SmGaSb2 (C2221): theory against experiment

Density. Calculations give 7.46 g/cm³ with r2SCAN+rVV10 and 7.33 g/cm³ with r2SCAN. Measurements give 7.467 g/cm³ (orthorhombic, single crystal, calculated from lattice parameters, X-ray).

Volume. Calculations give 25.81 Å³/atom with r2SCAN+rVV10, 26.62 Å³/atom with the learned potential PET-OMat, at its own relaxed structure and not DFT's and 26.25 Å³/atom with r2SCAN. Measurements give 25.77 Å³/atom (295 K, diffraction).